Calculated properties

Compound & Space group & System & Theory & Remark & Result & measured \\
\hline
SnMo6Se8 & R-3 & - & r²SCAN & - & calculated band-gap energy 0.0 eV & band gap = 0 eV (PbMo6S8 type, a metal, no gap) \\
AcOBr & #129 & - & r2SCAN+D4 & - & mean atomic volume 23 A^3/atom & volume = 22.62 Å³/atom (diffraction) \\
TlCdBr$_3$ & #62 & - & r2SCAN+rVV10 & - & mean atomic volume 29 A^3/atom & volume = 29.86 Å³/atom (diffraction) \\
WSe2, doped with 10^20.6 cm⁻³ Ta, grown at 950 °C with anion share 0.9 & - & - & our DFT code (r2SCAN) & - & base-10 logarithm of the hole concentration per cm³ 20.60; acceptor level measured from the valence-band edge 0.0911 eV; log10 dopant solubility [cm^-3] 20.67; supersaturation of the dopant -0.0413 eV & - \\
CoNiAl$_2$ & #225 & - & r²SCAN & - & total magnetic moment per atom 0.3 μB per atom & - \\
S–Ga in 2 µm of silicon, doped to 1.2e15 cm⁻³ & - & - & VASP (PBE, full mesh) & - & first level above the VBM 0.791 eV; last level's depth below the conduction band minimum 0.363 eV; log10 of the dark current density -18.3 A/cm² & - \\
Sr5La7Cu12O36 & C2 & - & r²SCAN & - & formation energy per atom -2.0 eV per atom & - \\
Ti Σ7(21$\bar{3}$0) grain boundary with B and Ni solutes & - & - & GGA-PBE & - & grain boundary energy -0.050 J/m^2; interfacial separation energy 3.41 J/m^2 & - \\
YBe2 & P6/mmm & (10-11) surface & r²SCAN & - & specific surface energy 1.0 J/m^2 & - \\
FeSi & Pm-3m & - & GGA-PBE & - & mean atomic volume 10 A^3/atom & - \\
CsGeI$_3$ & #160 & - & HSE & - & calculated min. direct gap 1.09 eV & band gap = 1.51 eV (20 K, band-edge photoluminescence peak) \\
Mg8B5N10I & Imma & - & r²SCAN & - & total magnetic moment per atom 0.0 μB per atom & - \\
BePtF$_6$ & #148 & - & r²SCAN & - & self-trapping energy of the hole polaron 0.93 eV; position of the hole polaron level relative to the valence band edge 2.09 eV & - \\
BaZn$_2$O$_3$ & #36 & - & r²SCAN & - & calculated band-gap energy 2.4 eV & - \\
ThGa & Cmcm & (111) surface & GGA-PBE & - & specific surface energy 1.1 J/m^2 & - \\
Cs$_2$SnO$_2$($\bar{1}$ 1 1) & #2 & - & r2SCAN+rVV10 & - & specific surface energy 0.3 J/m^2 & - \\
CsLi$_3$Pt$_6$ & #189 & - & GGA-PBE & - & total magnetic moment per atom 0.0 μB per atom & - \\
Na2CdSiO4 & I-4 & neutral Cd vacancy & GGA-PBEsol & - & total magnetic moment change ΔM upon vacancy formation 1.96 μB & - \\
SnSe with 30% SnS, doped with 10^19.1 cm⁻³ Ag, grown at 700 °C with anion share 1 & - & - & our DFT code (r2SCAN) & - & base-10 logarithm of the hole concentration per cm³ 20.41; acceptor level measured from the valence-band edge 0.00102 eV; supersaturation of the dopant -0.222 eV & - \\
LiIr & P-6m2 & - & GGA-PBE & - & mass density 12.22 g/cm3; cohesion energy 4.72 eV per atom; DOS(E$_F$) 0.58 per eV per atom & - \\
4H-SiC with aluminum and germanium doping concentrations of 10^17.5 and 10^20.7 cm⁻³, respectively, annealed at 1200 °C after growth at 1800 °C with an anion share of 0.5 and a hydrogen pressure of 10^−1 bar & - & - & VASP (PBEsol with hybrid band edges) & hydrogen from H2 or its compound with the anion, whichever gives it the lower chemical potential & base-10 logarithm of the hole concentration per cm³ 15.94; acceptor level measured from the valence-band edge 0.354 eV; supersaturation of the dopant 0.362 eV & - \\
Li$_3$BiO$_3$ & #148 & - & r²SCAN & - & calculated band-gap energy 2.9 eV & - \\
CeHfN2 & R-3m, rhombohedral & - & r²SCAN & the magnetic order is undecided & total magnetic moment per atom 0.0 μB per atom & - \\
Hg2TiO4 & Fddd & - & r2SCAN+rVV10 & - & mean atomic volume 15 A^3/atom & - \\